PET-OMAD-S (machine-learned potential) run on trigonal Pb5ZnSe2Te4 (space group P3m1) finished: average volume per atom = 38.5 Å³/atom
PBEsol run on monoclinic Ga4Al2As5P (space group Cm) finished: average volume per atom = 22.3 Å³/atom
SOGGA run on rhombohedral YTa3Al8 (space group R3m) finished: average volume per atom = 16.4 Å³/atom
LDA run on LaIrP (space group I41md) finished: formation enthalpy = -1.21 eV atom⁻¹
rSCAN run on monoclinic Cs2MgZnSTe2 (space group Cm) finished: calculated energy gap = 2.52 eV
PBEsol run on orthorhombic RaMg2SeS2 (space group Immm) finished: highest zone-center phonon frequency of the computed cell = 313.6 1/cm, energy of mixing ΔE_mix (reference states: RaMg2S3 and RaMg2Se3, both in space group Immm) = -4.474 meV atom⁻¹
LAK run on cubic indium monotelluride (space group Fm-3m) finished: electronic density of states near the Fermi level (within about 0.4 eV) = 0.440 states/eV per atom
HSE06 run on NbTa2Ru3 (space group Cmmm) finished: bulk modulus K = 244 GPa
PBEsol run on In4AlP5 (space group R3m) finished: polycrystalline shear wave velocity = 2.799 km/s, Debye temperature ΘD from the average sound velocity = 320.7 K
PBEsol on HSE06 bands + spin-orbit coupling run on orthorhombic lead(II) oxide (space group Imm2), +0.8% isotropic strain within the (001) plane finished: directionally averaged electron mobility at 300 K = 67.28 cm2/V·s, mean electron mobility in the plane of strain at 300 K = 74.18 cm2/V·s, 300 K electron mobility, perpendicular to the plane of strain = 53.48 cm2/V·s; vs experimental value: unstrained PbO (tetragonal, P4/nmm): electron mobility 100 cm²/(V s) (Hall mobility)
r2SCAN+rVV10 run on rhombohedral SnReS4 (space group R3m) finished: formation enthalpy = -0.30 eV atom⁻¹
LDA run on trigonal BeCd2Te3 (space group P3m1) finished: calculated smallest valence-to-conduction band gap at the same k-point = 1.093 eV
HSE03 run on trigonal ordered PtSi0.5Ge1.5 (space group P3m1) (remark: without LO-TO splitting) finished: highest-frequency Γ mode without LO–TO splitting = 420 1/cm
PBEsol run on orthorhombic WSiC2 (space group Pmn2_1) finished: lowest zone-center optical phonon frequency (negative if imaginary) = -80.14 1/cm
PET-MAD-S 1.6 (machine-learned potential) run on rhombohedral ordered Cd0.8Zn0.2S0.8Se0.2 (space group R3m) finished: average volume per atom = 24.8 Å³/atom
r²SCAN run on monoclinic Li3H3N2 (space group Pm) finished: calculated smallest valence-to-conduction band gap at the same k-point = 2.607 eV
PBEsol run on trigonal HfZr2C3 (space group P3m1), -1.6% isotropic strain within the (0001) plane (remark: without LO-TO splitting) finished: highest-frequency Γ mode without LO–TO splitting = 678 1/cm
r2SCAN+D3(BJ) run on MgIn2Se4 (space group R-3m) finished: calculated smallest valence-to-conduction band gap at the same k-point = 0.902 eV
Stillinger-Weber (force field) run on Cd2Zn2SeTe3 (space group P3m1) finished: bulk modulus K = 51 GPa
PET-MAD-S 1.6 (machine-learned potential) run on Ti2TaNbGe4As4 (space group I4mm) finished: formation enthalpy = -0.53 eV atom⁻¹
r²SCAN run on CdAl4As4S (space group R3m), -1% biaxial strain in the (10-10) plane finished: static dielectric constant ε0 = 10.0
r2SCAN+D3(BJ) run on trigonal Sr3OS2 (space group P-3m1) finished: average volume per atom = 23.4 Å³/atom
MACE-MPA-0 (machine-learned potential) run on YScGa2N4 (space group C2/m) finished: formation enthalpy = -0.89 eV atom⁻¹
PBE0 run on monoclinic silicon carbide (space group C2/m) finished: average volume per atom = 10.7 Å³/atom; vs experimental value: SiC (R3m): volume 10.33 Å³/atom (diffraction)